MgBe2B2 in P-3m1 | r²SCAN | volume 11 Å³/atom
tin(II) iodide (SnI2) in Pmmn | optB86b-vdW | volume 41 Å³/atom
Rh2CoGa in I4/mmm | r²SCAN | volume 13 Å³/atom
PdIBr in I41 | r2SCAN+rVV10 | volume 30 Å³/atom
Cu9Ga13S24 in P-4 | HSE06+D3 | volume 19 Å³/atom
Zr3AlC2 MAX phase in P63/mmc | r²SCAN | volume 16 Å³/atom
K2TlAs5S9 in P1 | r2SCAN+rVV10 | volume 27 Å³/atom
yttrium iodide (YI3) in R-3 | HSE06+D3 | volume 40 Å³/atom; vs observed: volume 42.23 Å³/atom (293 K, diffraction)
Na2ZnSnO4 in P2/m | r²SCAN | volume 11 Å³/atom
NiCuSn2 in P-3m1 | r²SCAN | volume 18 Å³/atom
Al2BP3O12 in C2 | r²SCAN | volume 15 Å³/atom
BaPtPH in P213 | r²SCAN | volume 19 Å³/atom
ReSi2CN3 in R3m | r2SCAN+rVV10 | volume 10 Å³/atom
magnesium tungstate (MgWO4) in C2/m | r²SCAN | volume 13 Å³/atom; vs observed: MgWO4 (P2/c): volume 10.98 Å³/atom (diffraction)
LuPtSi in Pnma | r²SCAN | volume 18 Å³/atom
BaGa2Si2 in I4/mmm | GGA-PBE | volume 22 Å³/atom
SrBiAs in P21/m | r²SCAN | volume 31 Å³/atom
Mg3O2(OH)2 in P-3m1 | r2SCAN+rVV10 | volume 8 Å³/atom
CaRhSi2 in Cmcm | r²SCAN | volume 18 Å³/atom
MgPtAl2 in Fm-3m | r²SCAN | volume 15 Å³/atom
Bi4MgNb2O12 in Fmm2 | r²SCAN | volume 14 Å³/atom
Ba2UO4Se2 in C2/m | r²SCAN | volume 21 Å³/atom
ThCo2Be2 in I4/mmm | GGA-PBEsol | volume 13 Å³/atom
HgTl3Bi in R3m | r2SCAN+rVV10 | volume 29 Å³/atom